DFT results

optB88-vdW run on Cd4SSe2Te (Pmm2) finished: atomic volume = 30 Å3/atom
r²SCAN run on D019 Ti3Ga (P63/mmc), -0.75% uniaxial strain along [11-20] finished: atomic volume = 16 Å3/atom; vs experiment: unstrained Ti3Ga (P63/mmc): volume = 16.54 Å³/atom (diffraction)
PBEsol run on HfTi2IrSi4 (hafnium titanium iridium silicide) (Pm), -3% biaxial strain in the (001) plane finished: atomic volume = 14 Å3/atom
PBE run on nickel disilicide (Fm-3m), at 8 GPa finished: atomic volume = 13 Å3/atom; vs experiment: NiSi2 (Fm-3m) at ambient pressure: volume = 13.17 Å³/atom (diffraction)